DFT results

As measured, InTe (Fm-3m) has a = 6.154 Å (NaCl type, metastable, retained from high pressure, X-ray powder diffraction). rocksalt indium monotelluride was studied in PBE0, where its cell length a equals 6.217 angstrom.
In experiments on CuCl (F-43m), the volume is 19.90 Å³/atom (diffraction). Within AM05, nantokite (copper(I) chloride) is found to have a V/N of 18.9 Å³ per atom.
In experiments on CdTeO3 (Pnma), a = 7.458, b = 14.522, c = 11.046 Å (293 K, diffraction, on the paper's own axes). β-cadmium tellurite (Pnma) was studied in optB86b-vdW, where its cell length a equals 7.420 angstrom, its b equals 14.520 angstrom and its lattice parameter c equals 11.091 angstrom.
In the lab, Th3Si2 (P4/mbm) shows a formation enthalpy of -279.6 kJ/mol (298 K). Th3Si2 (P4/mbm) was studied in revTPSS, where its E<sub>form</sub> equals -0.75 eV atom⁻¹.
In experiments on ErPO4 (I41/amd), a = 6.863, c = 6.007 Å (zircon). Within MS2, xenotime erbium phosphate is found to have a cell length a of 6.828 angstrom and a lattice parameter c of 5.949 angstrom.
In experiments on PbBi2S4 (Pnma), the bulk modulus is 43.9 GPa (galenobismutite, single crystal, single-crystal X-ray diffraction). PbBi<sub>2</sub>S<sub>4</sub> (Pnma) was studied in HSEsol, where its bulk elastic modulus equals 33 GPa.
In experiments on NaMgF3 (Pnma), the volume is 11.21 Å³/atom (200 K, diffraction). perovskite sodium magnesium fluoride (Pnma) was studied in vdW-DF-cx, where its V/N equals 11.6 Å³ per atom.
Experiment gives HfMo2 (Fd-3m) a formation enthalpy of -19.2 kJ/mol (powder, high-temperature direct synthesis calorimetry). Within PET-OMATPES (a learned potential that was trained on r2SCAN), at its own relaxed structure and not DFT's, HfMo2 (Fd-3m) is found to have an E<sub>form</sub> of -0.17 eV atom⁻¹.
When CuInS2 (I-42d) is measured, the highest zone-centre phonon is 328 cm⁻¹ (infrared spectroscopy). chalcopyrite copper indium sulfide was studied in RPBE (remark: without LO-TO splitting), where its top zone-centre optical mode equals 287 1/cm.
In the lab, Pb (Fm-3m) shows a bulk modulus of 42 GPa (fcc (cF4), powder, 300 K, energy-dispersive XRD in diamond-anvil cell). Within DFT-LDA, fcc lead is found to have a bulk elastic modulus of 52 GPa.
boron subphosphide (R-3m) was studied in HSE, where its V/N equals 8.7 Å³ per atom.
cubic ruthenium diselenide (r²SCAN-relaxed geometry) was studied in r2SCANh, where its computed smallest valence-to-conduction band separation at the same k-point equals 1.32 eV.